Computed values

* stishovite (silica) (P42/mnm, tetragonal), (100)-oriented surface, 10.5 Å film: HSE06@PBE calculated energy band gap 6.7 eV [measured: bulk SiO2 (P42/mnm): optical gap = 8.75 eV (single crystal, 290 K, optical absorption threshold)]